At the GGA-PBEsol level, Rh shows an electronic density of states near the Fermi level (within about 0.4 eV) of 1.368 states/eV per atom, an isotropic shear modulus μ (Hill approximation) of 180.1 GPa, a VRH-averaged elastic modulus E of 449.5 GPa, a C<sub>11</sub> of 477.9 GPa, a C<sub>12</sub> of 206.9 GPa and a C<sub>44</sub> of 217.9 GPa. Experimentally, Rh (Fm-3m) has a shear modulus of 147.1 GPa (fcc), a Young's modulus of 378 GPa (fcc, 293 K, dynamic), a C11 of 413 GPa (fcc, 300 K), a C12 of 193.5 GPa (single crystal, 300 K) and a C44 of 184 GPa (single crystal).